Computed values

[r²SCAN] Fe11Co7Al2 (P4/mmm): average volume per atom = 11.5 Å3/atom
[r²SCAN] CdIn5Sn2O12 (R3): average volume per atom = 12.9 Å3/atom
[r²SCAN] RbC9 (C2/m): average volume per atom = 13.5 Å3/atom
[r²SCAN] dihafnium silicide (I4/mcm): average volume per atom = 18.5 Å3/atom
[r²SCAN] chalcopyrite BeGeAs2: average volume per atom = 19.8 Å3/atom
[r²SCAN] Ta3MoNi2B4 (Amm2): average volume per atom = 10.9 Å3/atom
[r²SCAN] Mo4Ga2N (P4/mmm): average volume per atom = 13.9 Å3/atom
[r²SCAN] RbBeNbO4 (P31c): average volume per atom = 16.3 Å3/atom
[r²SCAN] Hf7Ti2CdSn2 (P4/mmm): average volume per atom = 20.6 Å3/atom
[r²SCAN] ErIr3B2 (P6/mmm): average volume per atom = 13.2 Å3/atom [lab value: ErIr3B2 (C2/m): volume 13.11 Å³/atom (diffraction)]
[r²SCAN] Ta4NiP (P4/mcc): average volume per atom = 15.4 Å3/atom
[r²SCAN] MgV3O4 (I4/mmm): average volume per atom = 9.8 Å3/atom
[r²SCAN] Hf2Ta2C3 (R-3m): average volume per atom = 13.1 Å3/atom
[r²SCAN+rVV10] CuSn2As3 (Cc): average volume per atom = 25.2 Å3/atom
[r²SCAN+rVV10] Mg3AlTe3Br3 (R3): average volume per atom = 33.4 Å3/atom
[r²SCAN] Sc2InO (P6_3/mmc): average volume per atom = 16.8 Å3/atom
[r²SCAN] Lu2AgGa3 (P3m1): average volume per atom = 19.7 Å3/atom
[r²SCAN] CrB2 (R-3m): average volume per atom = 7.8 Å3/atom [lab value: CrB2 (P6/mmm): volume 7.82 Å³/atom (diffraction)]
[r²SCAN] BeGa2SnP4 (P-42m): average volume per atom = 20.1 Å3/atom
[r²SCAN] SiO2 (R-3m): average volume per atom = 15.0 Å3/atom [lab value: SiO2 (P3121): volume 12.58 Å³/atom (diffraction)]
[r²SCAN] BaCuAlSi2S7 (P6_1): average volume per atom = 22.0 Å3/atom
[r²SCAN] Ru4Be3Si (P4/mmm): average volume per atom = 11.1 Å3/atom
[r²SCAN] trinickel aluminide (Fm-3m): average volume per atom = 11.0 Å3/atom
[r²SCAN+rVV10] Ta6CN2 (P-31m): average volume per atom = 13.3 Å3/atom
[r²SCAN] V5CoSi2 (P-4m2): average volume per atom = 12.3 Å3/atom
[r²SCAN] SrLa5Ga5HfO18 (P3): average volume per atom = 12.1 Å3/atom
[r²SCAN] PbGeO4 (Pbcn): average volume per atom = 11.5 Å3/atom
[r²SCAN] Ta4Ni2O (Fd-3m): average volume per atom = 13.7 Å3/atom
[r²SCAN] Hf6PtSb2 (P-62m): average volume per atom = 21.2 Å3/atom
[r²SCAN] Ta5C4N (I4/m): average volume per atom = 11.0 Å3/atom
[r²SCAN] Ta4Co5Si3 (Amm2): average volume per atom = 12.6 Å3/atom
[r²SCAN] In2TeO6 (P42/mnm): average volume per atom = 12.4 Å3/atom